Computed values

SrGeF6 [Fm-3m, #225], biaxial ε∥ = -1.2%, (111) plane | rev-vdW-DF2 | volume: 19.0 Å³ per atom
Sc2PSe [C2/m, #12] | SG4 | volume: 18.7 Å³ per atom
Nb2Pd [P4/nmm, #129], at p = 2 GPa | HSE12s | volume: 16.6 Å³ per atom
La6Ti3O2 [I4/mmm, #139] | MACE-MPA-0 (machine-learned potential) | volume: 26.7 Å³ per atom
TaTiZnGa [I-4m2] | r2SCAN+SOC | volume: 15.5 Å³ per atom
Ca2Ti2SnSiO10 [C2, #5], biaxial ε∥ = +0.75%, (010) plane | PET-OMAD-S (machine-learned potential) | volume: 12.4 Å³ per atom
TeSePtS6 [Cm, #8] | rVV10 | volume: 22.7 Å³ per atom
cubic CdSe [F-43m, #216], biaxial ε∥ = +3%, (111) plane | DFT (PBEsol) | volume: 29.1 Å³ per atom; vs expt.: unstrained CdSe (P63mc): volume 28.05 Å³/atom (diffraction)
Cd4Cu4As3P [I4mm, #107] | HISS | volume: 17.4 Å³ per atom
A15 Ta3Si | DFT (PBEsol) | volume: 16.3 Å³ per atom
ordered In2.5Ga0.5S4 [I-4, #82], at p = 2 GPa | HSE06 hybrid DFT | volume: 22.4 Å³ per atom
ScTiNi4 [F-43m, #216] | DFT (PBEsol) | volume: 12.6 Å³ per atom